Crystal & Symmetry & Case & Method & Remark & Result & measured \\
\hline
Ba4SiGe & R-3m & neutral Ba vacancy (next to 1 Ge and 3 Si), 24-atom cell, from the pure elements & PET-OMat-S (machine-learned potential) & - & defect formation energy 1.49 eV & - \\
monoclinic PbThRb$_{2}$S$_{4}$ & P2/m, no. 10 & bromine dopant on a sulfur site (next to 1 Pb, 3 Rb and 2 Th), x_Br = 12.5% & r²SCAN & - & a 7.551 angstrom; unit-cell edge length b 4.249 angstrom; lattice constant c 8.057 angstrom; average bond length at the dopant site (6 nearest neighbors) 3.271 angstrom; atomic volume change ΔΩ/Ω$_{0}$ 1.718 % & - \\
tetragonal Pt & I4/mmm, no. 139 & (110) surface plane, slab thickness = 21.3 Å & GGA-PBEsol & - & average DOS within approximately ±0.2 eV of the Fermi level 1.166 states/eV per atom & - \\
Sc3VRu4 & P4/mmm & (110) surface, 10.9 Å film & r2SCAN+SOC & - & average DOS within approximately ±0.2 eV of the Fermi level 0.578 states/eV per atom & - \\
monoclinic Pt$_{2}$Se$_{3}$Te & P2/m, no. 10 & - & optB86b-vdW & - & average DOS within approximately ±0.4 eV of the Fermi level 0.308 states/eV per atom & - \\
hexagonal PtCaAs & P$\bar{6}$m2, no. 187 & - & HSE & - & calculated electronic band gap 0.00 eV & PtCaAs (I41md): band gap = 0 eV (a metal, no gap) \\
ScRuGa & P-62m & neutral Ga vacancy (next to 6 Ru and 3 Sc), 27-atom cell, from the pure elements & HSE & doubtful: it includes the strain energy of another functional's geometry & defect formation energy 3.49 eV & - \\
cubic BiNb$_{3}$ & Pm$\bar{3}$n, no. 223 & antimony dopant on a bismuth site, substituted fraction x = 1/8 & PET-MAD-S 1.6 (machine-learned potential) & - & substitutional energy -1.26 eV & - \\